Simulation summary

* CrO3 in C2/m: r²SCAN+rVV10 formation energy from the elements -1.6 eV/atom [experiment: CrO3 (Ama2): formation enthalpy = -578.6 kJ/mol, or -1.499 eV/atom (298 K)]
* Cs2HfO3 in Cmcm: B3LYP formation energy from the elements -2.7 eV/atom
* W3GeSi5 in I4mm: r2SCAN formation energy from the elements -0.2 eV/atom
* CdGaAlS4 in I-4: r²SCANh formation energy from the elements -1.0 eV/atom
* ZnSnP2 in Pmc2_1: HSE06 formation energy from the elements -0.3 eV/atom [experiment: ZnSnP2 (I-42d): formation enthalpy = -86.6 kJ/mol]
* Cs3Ca2Br7 in I4/mmm: r²SCAN+rVV10 formation energy from the elements -2.2 eV/atom
* Li2MgHg in F-43m: r2SCAN formation energy from the elements -0.3 eV/atom
* PbLuAgF6 in Imm2: PBE0 formation energy from the elements -2.9 eV/atom
* TcGaGe in I4mm: r2SCAN formation energy from the elements -0.3 eV/atom
* LiVSiO5 in P2_1/m: r²SCAN+U formation energy from the elements -2.6 eV/atom
* HfMoO4(TeO3) in P1: r²SCAN+D4 formation energy from the elements -2.3 eV/atom
* WMoCl4F2 in Cm: r²SCAN+rVV10 formation energy from the elements -1.5 eV/atom
* Li2OsPtB2 in Fdd2: PBE formation energy from the elements -0.4 eV/atom
* Cs4AgBiSe in R3m: r2SCAN formation energy from the elements -0.7 eV/atom
* Cs5Nb2S4Br9 in Immm: r²SCAN+rVV10 formation energy from the elements -1.5 eV/atom
* ScSe in P6_3/mmc: r2SCAN formation energy from the elements -1.8 eV/atom
* NiBe in Pm-3m: r2SCAN formation energy from the elements -0.5 eV/atom
* UCo3B2 in P6/mmm: r2SCAN formation energy from the elements -0.4 eV/atom
* NaB3O5 in Cc, ISPIN = 1: PBE formation energy from the elements -2.4 eV/atom [experiment: Na2B6O10 (phase not stated): formation enthalpy = -1094.7 kcal/mol (polycrystal, 298 K, solution calorimetry)]
* Li2CuAlP2 in P-4m2: r²SCAN+rVV10 formation energy from the elements -0.6 eV/atom
* Rb2PtBr5 in I4/mmm: HSEsol formation energy from the elements -1.2 eV/atom
* AlMoSCl4 in C2/c: r²SCAN+U+rVV10 formation energy from the elements -1.2 eV/atom
* Mg4Mo3O13 in P-43m, ISPIN = 1: PBE formation energy from the elements -2.3 eV/atom
* BaFe2O2S2 in C2/m: r2SCAN formation energy from the elements -1.6 eV/atom
* CsMgVF6 in Imma: r²SCAN+U formation energy from the elements -3.5 eV/atom
* Li3Ni2Mn3O8 in R-3m: r²SCAN+rVV10 formation energy from the elements -1.9 eV/atom
* Ru2O5 in C2/c: r²SCAN+rVV10 formation energy from the elements -1.1 eV/atom
* Tl3CrBr4Cl in C2/c: r²SCAN+U+rVV10 formation energy from the elements -1.0 eV/atom
* Li2Sm2CS2 in R-3m: PBE formation energy from the elements -1.2 eV/atom
* AlNb3O6 in R-3c, ISPIN = 1: r2SCAN formation energy from the elements -2.7 eV/atom
* β-Li3AsO4: PBE formation energy from the elements -1.9 eV/atom [experiment: formation enthalpy = -1702 kJ/mol (298 K, Barin's thermochemical tables)]
* Li4CaEuPb2 in P4/mmm: r²SCAN+rVV10 formation energy from the elements -0.5 eV/atom